Ti3AgAl4 (P2/m, no. 10), neutral Ag vacancy, 32-atom host supercell by BEEF-vdW => DOS within ~0.4 eV of E_F 0.768 states/eV per atom
SnO2 (I41/amd) by MACE-MPA-0 (machine-learned potential) => atomic volume 30.0 A^3/atom; vs measured: SnO2 (P42/mnm): volume = 11.92 Å³/atom (diffraction)
In2GaTe3 (110) (I4/mmm, no. 139), 12.1 Å thick film by r²SCAN (remark: doubtful) => DOS within ~0.2 eV of E_F 0.377 states/eV per atom
CrPd3Cu3 (P6_3/m, no. 176) by GGA-PBEsol (remark: not the ground state; without LO-TO splitting) => top zone-centre optical mode 241 cm⁻¹
AgCo2GaF8 (Cmmm, no. 65), neutral Ga antisite on the Co site, 24-atom host supercell by HSE (remark: not the ground state; doubtful: the moment doesn't fit the electron count, so bands are partly filled on this k-mesh) => calculated largest energy gap near the Fermi level 1.212 eV, calculated HOMO-LUMO energy gap ΔE_HL 0.000 eV, total spin magnetic moment of the cell 8.25 Bohr magnetons, largest atomic spin magnetic moment 2.792 Bohr magnetons
LaAu2In (11-20) (P6_3/mmc, no. 194), 12.0 Å thick film by GGA-PBEsol => electron work function 3.76 eV
VMn3Te8 (R-3m), sheet, 2 layers by vdW-DF-C09 => DOS within ~0.2 eV of E_F 0.460 states/eV per atom, degree of spin polarisation around E_F 53.91 %, largest atomic spin magnetic moment 3.164 Bohr magnetons
ScNb2B6 (10-10) (P6/mmm, no. 191), 18.6 Å thick film by PET-MAD-S 1.6 (machine-learned potential) => surface formation energy 3.55 J/m^2
Ir7Si (Fm-3m, no. 225) by r²SCAN => length of lattice vector a 7.648 angstrom
SrBeSbH (11-20) (P3m1, no. 156), 4.2 Å thick film by MS-PBEl (remark: doubtful: it includes the strain energy of another functional's geometry) => surface formation energy 0.62 J/m^2
CuAlTe2 (I-42d, no. 122), Co dopant on an Al site, sublattice concentration 1/8 by WC => total spin magnetic moment of the cell 2.081 Bohr magnetons, largest atomic spin magnetic moment 1.945 Bohr magnetons
Ti2In5 (P4/mbm, no. 127) by HSE => DOS within ~0.4 eV of E_F 0.490 states/eV per atom
WAl5 (P6_322, no. 182), Ir dopant on a W site, sublattice concentration 1/8 by r2SCAN+D3(BJ)-ATM => DOS within ~0.4 eV of E_F 0.212 states/eV per atom
W2CoPt (I4/mmm), (100) surface, 7.5 Å film by BLYP => electron work function 4.31 eV
TaW2MoN4 (11-20) (P-6m2, no. 187), 7.1 Å thick film by HSE => DOS within ~0.2 eV of E_F 0.373 states/eV per atom
BaRu2BP (I4mm, no. 107), neutral O at an interstitial site, 25 atoms per supercell, pure elements as reference by r²SCAN => formation energy -3.69 eV